DFT results

## TmSc3O6 (I212121)
r2SCAN results
atomic volume: 12.4 A^3/atom

## hexagonal Fe3Sn
r2SCAN results
magnetization M: 2.00 Bohr magnetons per atom
expt.: saturation moment per atom = 1.7 μB (single crystal, 2 K, SQUID magnetometry)

## intermetallic MnFe2Al2(105) surface (I4mm, tetragonal)
r2SCAN results
surface energy per unit area: 1.84 J/m²

## Ti3BiN (Pm-3m)
r2SCAN results
magnetization M: 0.66 Bohr magnetons per atom